As measured, Sb5O7I (P21/c) has an optical gap of 3.3 eV (2MC, single crystal, 298 K, optical absorption edge).
Q: What does G0W0@HSE06 give for α-Sb<sub>5</sub>O<sub>7</sub>I (r2SCAN+rVV10 optimized structure)?
A: The computed band gap E<sub>g</sub> is 4.52 eV.

As measured, ZrSiO4 (I41/amd) has a band gap of 6.5 eV (body-centred tetragonal, approximate).
Task: estimate the an optimally tuned hybrid with spin-orbit coupling result for ZrSiO4 [I41/amd] (on the r2SCAN structure).
Answer: computed band gap E<sub>g</sub> 7.58 eV

In the lab, SnCu2Tl2S4 (Ibam) shows a band gap of 1.4 eV (powder).
Q: What does PBE0 give for orthorhombic SnCu<sub>2</sub>Tl<sub>2</sub>S<sub>4</sub> [Ibam, no. 72]?
A: The computed band gap E<sub>g</sub> is 1.94 eV.

In experiments on BiPdGd (F-43m), the band gap is 0.08 eV (polycrystal, Arrhenius slope of high-temperature resistivity).
Q: What does HSE06 give for cubic BiPdGd [F-43m, no. 216]?
A: The computed band gap E<sub>g</sub> is 0.34 eV.

Q: What does QSGW with the vertex give for CaZn2P2 [P-3m1] (on the r2SCAN structure)?
A: The computed band gap E<sub>g</sub> is 1.83 eV.

Q: What does revPBE give for CaWO4 [I41/a]?
A: The computed band gap E<sub>g</sub> is 4.17 eV.

Q: What does r2SCAN+rVV10 give for rhombohedral AlPrO<sub>3</sub> (remark: 4f levels left out)?
A: The computed band gap E<sub>g</sub> is 4.43 eV.

Task: estimate the HISS result for InVO4 [Cmcm] (on the r2SCAN structure).
Answer: computed band gap E<sub>g</sub> 5.48 eV